Sc6RuTe2 (P-62m): theory against experiment

Lattice constant c
- measured: 3.855 Å (polycrystal, 295 K, powder X-ray diffraction)
- measured: 3.835 Å (polycrystal, 1.5 K, neutron diffraction)
- calculated, r2SCAN: 3.847 Å

Lattice constant a
- measured: 7.719 Å (polycrystal, 295 K, powder X-ray diffraction)
- calculated, r2SCAN: 7.743 Å